Calculated properties

Calculations on alpha-Ti [P6₃/mmc] (8 GPa) with DFT-PBEsol yield a volume per atom of 15.7 A^3/atom. When Ti (P63/mmc) at ambient pressure is measured, the volume is 17.64 Å³/atom (diffraction).

With PET-MAD-S 1.6+D3(BJ) (machine-learned potential), we obtain for BeIBr [Ima2] ((001) biaxial strain, ε = -2.4%) a volume per atom of 29.8 A^3/atom.